Computed values

DFT (r2SCAN) predicts that a (10-12)-oriented surface of hexagonal PPdPr (P63/mmc, hexagonal) has a work function of 3.2 eV. DFT (r2SCAN) gives tetragonal AcBaGaO4 (I4mm, tetragonal) a calculated least direct gap of 3.66 eV. r²SCAN+rVV10 predicts that monoclinic O3Rb2Sn2 (P21, monoclinic) has a volume of 24 Å³/atom. When O3Rb2Sn2 (R-3m) is measured, the volume is 23.07 Å³/atom (diffraction). DFT (r2SCAN) gives cubic Au2GaZr (Fm-3m, cubic) a volume of 18 Å³/atom. r²SCAN+rVV10 predicts that La3PbC (Pm-3m) has a calculated band gap of 0.0 eV. VASP (HSE06 single points, Freysoldt) predicts that lone Zr in HfO2, 3.2 nm on 1.6 nm of SiO2 has a binding energy of 0.000 eV, a log10 of the threshold drift in mV of -0.557, a log10 of the gate leakage in A/cm² of -4.99 and a log10 of the telegraph noise in µV of 2.29. Our DFT code (PBEsol) gives Si: silicon with 2 As added and 3 Si removed, structure 2dba79 an energy from the start of -0.88 eV. DFT (r2SCAN) predicts that Fe2P-type Mn2P has a volume of 12 Å³/atom. In experiments on it, the volume is 12.26 Å³/atom (diffraction).